Simulation summary

Crystal; Symmetry; System; Method; Volume [Å³ per atom]; experiment
Ba2YNbO6; Fm-3m; +0.5% uniaxial strain along [111]; MACE-MPA-0+D3(BJ) (machine-learned potential); 15.4; unstrained Ba2YNbO6 (Fm-3m): volume = 14.99 Å³/atom (diffraction)
FeIr₂Ga; Fm3̄m; P = 6 GPa; LDA; 12.8; -
AlAuB₄; P6/mmm; P = 3 GPa; MS2; 9.2; -
SrSc₂ZrO₆; P4/mmm; -; GGA-PBEsol; 12.4; -
Sc₂OS₂; P4/nmm; +3.6% isotropic strain within the (001) plane; LDA; 17.0; -
AuCu₂GaS₄; I4̄2m; +2% isotropic strain within the (001) plane; MS-PBEl; 19.6; -
U₂OsC₂; I4/mmm; +3.6% isotropic strain within the (001) plane; LDA; 14.9; -
Hf₅Se₉Te; P3m1; -; r2SCAN+D3(BJ); 25.6; -
MgZnPt₆; Fm3̄m; -1.6% isotropic strain within the (111) plane; r2SCAN+SOC; 14.7; -
BaLiNiF₆; C2; -; GGA-PBEsol; 14.1; -
Pb₃Be₂S₅; C2/m; -; r²SCAN; 22.6; -
Ni₅CuGa₄; P4/mmm; -; SOGGA; 11.5; -
InCdTiCl6; P312; -; GGA-PBEsol; 27.3; -
Ag₃NbP₂Cl₂; Fmm2; -; LDA; 18.1; -
Mg2Zn2Se3Te; C2; -; GGA-PBEsol; 25.7; -
AgSc₂CSn; P4/mmm; -; GGA-PBEsol; 17.4; -